Computed values

With PBE, we obtain for w-BN (P6_3mc, #186) an elastic tensor component C33 of 1014 GPa, an elastic tensor component C44 of 330.5 GPa, a polycrystalline Poisson's ratio ν (Hill average) of 0.118, a theoretical Vickers hardness (Hv, empirical model) of 57.85 GPa, a longitudinal sound speed in the polycrystalline material of 16.01 km s⁻¹ and a polycrystalline shear wave velocity of 10.54 km s⁻¹. Measurements on it find a Knoop hardness of 33.3 GPa (Knoop microhardness), a longitudinal speed of sound of 16000 m/s (wurtzite, orientational average, inelastic X-ray scattering) and a transverse speed of sound of 11450 m/s (wurtzite, orientational average, inelastic X-ray scattering). Measurements on BN (cubic, F-43m) find a Poisson's ratio of 0.12 (polycrystal, 298 K).
With LDA, we obtain for InAlNSb (R3m) an elastic tensor component C33 of 150.4 GPa, an elastic tensor component C44 of 24.35 GPa, a polycrystalline Poisson's ratio ν (Hill average) of 0.356, a longitudinal sound speed in the polycrystalline material of 4.418 km s⁻¹, a polycrystalline shear wave velocity of 2.091 km s⁻¹ and a Debye temperature ΘD from the average sound velocity of 254.6 K.